Crystal, Symmetry, Theory, "Eg (r2SCAN, no SOC) [eV]", expt.
rhombohedral K2LiAlH6, R-3m, r2SCAN, 3.26, -
trigonal CsLaMgI6, P312, r2SCAN, 3.64, -
chantalite (CaAl2SiO4(OH)4), -, r2SCAN, 5.56, -
monoclinic gallium sesquisulfide, -, r2SCAN, 2.46, band gap 3.2 eV
cubic Cs2KBiF6, Fm-3m, r2SCAN, 5.44, -
orthorhombic CaSc2Te4, Imma, r2SCAN, 0.48, -
monoclinic cadmium metasilicate, -, r2SCAN, 3.32, "band gap 5.1 eV (powder, 10 K, synchrotron UV-VUV luminescence excitation edge)"
orthorhombic C12H23N2P, Cmc2_1, r2SCAN, 3.80, -
tetragonal Rb2CdGeTe4, I-42m, r2SCAN, 0.87, -
triclinic NiP2O7, P-1, r2SCAN, 0.86, -
monoclinic Rb2SiTe3, C2/m, r2SCAN, 1.09, -
AlTe, P-6m2, r2SCAN, 1.21, -
monoclinic C5H12N2O, C2/c, r2SCAN, 5.08, -
Ba3Y2UO9, P-3m1, r2SCAN, 2.11, -
orthorhombic RbF·H2O, Pnma, r2SCAN, 6.30, -
RuSbS, P21/c, r2SCAN, 1.05, -
orthorhombic sodium monouranate, Cmmm, r2SCAN, 2.28, -
C15H13NO5, P1, r2SCAN, 2.30, -
RbHTeOF4, C2/c, r2SCAN, 5.67, -
KIn2Sn2Cl7, Imm2, r2SCAN, 2.08, -
orthorhombic strontium iodide, Pbca, r2SCAN, 4.47, -
monoclinic C8H20ClCrNO3, C2, r2SCAN, 3.34, -
monoclinic Y4N2Se2S, C2/m, r2SCAN, 1.78, -
tetragonal Cs2PbBr2Cl4, I4/mmm, r2SCAN, 1.04, -
KLiSO4, Pna21, r2SCAN, 6.22, -
orthorhombic K2LiCdBr5, Cmc2_1, r2SCAN, 3.54, -
cubic RhZr6Br15, Im-3m, r2SCAN, 1.13, -
orthorhombic NaSi2N3, Cmc2_1, r2SCAN, 4.94, -
monoclinic PbAc2MgO6, P2_1/c, r2SCAN, 2.62, -
orthorhombic Al5Sb3Se3, Pmm2, r2SCAN, 1.11, -
cubic FeZrTe, F-43m, r2SCAN, 1.35, -
triclinic BaY3F11, P-1, r2SCAN, 7.99, -